HSE run on In5N2As2Sb in R3m finished: computed band gap = 0.00 eV
revM11 run on Ba4SeTe3 in Cmmm, under biaxial strain of +1.6% in the (001) plane finished: computed band gap = 6.75 eV
HSE run on GaIn4P2Sb3 in R3m, under biaxial strain of +1% in the (0001) plane finished: computed band gap = 0.00 eV
vdW-DF-cx run on Al2InSc3N6 in P-3m1 finished: computed band gap = 1.11 eV
DFT-LDA run on Mg3SSe2 in Immm finished: computed band gap = 1.83 eV
HISS+SOC run on Hf4ON in Cmmm, at the lattice parameters of Hf4CN finished: computed band gap = 0.00 eV
DD-r²SCANH run on SbN in C2/m finished: computed band gap = 2.00 eV
optB88-vdW run on Sr2PtCu in R3m, on the lattice of Sr2NiCu finished: computed band gap = 0.00 eV
HSE run on AlScN2 in P4/mmm, under biaxial strain of +3.6% in the (001) plane finished: computed band gap = 1.89 eV
HSE run on PdCaN in P4/mmm finished: computed band gap = 0.00 eV
PBEsol+U run on TbNaO2 in I4_1/amd, under biaxial strain of -1% in the (001) plane finished: computed band gap = 3.72 eV
TASK run on AlBN2 in R3m, uniaxial strain ε = -0.8% along [0001] finished: computed band gap = 4.44 eV
DFT-LDA run on Pb3Ge5 in Amm2 finished: computed band gap = 0.00 eV
GGA-PBEsol run on GaMg in Pm-3m finished: computed band gap = 0.00 eV
HSE06@PBE run on Al2GaN3 in I-4m2 finished: computed band gap = 4.53 eV [expt.: Al2GaN3 (alloy, P63mc): band gap = 4.87 eV (film, optical transmittance and reflectance)]
HSE run on NiCu3Al2 in Cmmm finished: computed band gap = 0.00 eV